Calculated properties

crystal  space group  case  method  calculated smallest direct gap [eV]  measured
gallium(III) nitride  P63/mmc  at 1.5 GPa  GW (G0W0@PBEsol)  2.881  GaN (2H, P63mc) at ambient pressure: band gap = 3.39 eV (300 K)
Zn2SnGeN4  Pc  -  PBE+D3  0.828  -
WZ indium(III) phosphide  -  -  GW (G0W0@LDA)  1.037  InP (P63mc): band gap = 1.42 eV (nanostructure, 300 K, photoluminescence)
Ti3ZrO8  P-4m2  -  DFT (LDA)  2.078  -
HfZr3O8  Pmmm  -  PW91  3.461  -
rock-salt scandium mononitride  Fm-3m  +2% biaxial strain in the (001) plane, other dimensions held  hybrid DFT (HSE06)  2.042  unstrained ScN (rock-salt, Fm-3m): smallest direct gap = 2.1 eV
In2Sc3N5  I4/mmm  +3% biaxial strain in the (001) plane  DFT (r2SCAN)  1.017  -
Pt2SnS6  P-31m  -2% biaxial strain in the (0001) plane  rev-vdW-DF2  1.282  -